First-principles data

| Crystal | Space group | Theory | Formation enthalpy [eV/atom] | observed |
|---|---|---|---|---|
| SnAuTh | P63mc, #186 | r2SCAN+rVV10 | -0.69 | - |
| D022 HfGa3 | I4/mmm | DFT (r2SCAN) | -0.41 | formation enthalpy -169.6 kJ/mol (298 K, direct synthesis calorimetry) |
| PtYP | P-6m2, #187 | DFT (r2SCAN) | -1.52 | - |
| CoAgS2 | R3m, #160 | r2SCAN+rVV10 | -0.37 | - |
| Na3ScF6 | Fm-3m | DFT (r2SCAN) | -3.40 | - |
| RhTh2C2 | I4/mmm, #139 | DFT (r2SCAN) | -0.51 | - |
| SnMoTa2 | Fm-3m, #225 | r2SCAN+rVV10 | 0.17 | - |
| defect chalcopyrite In2ZnSe4 | - | r2SCAN+rVV10 | -0.74 | - |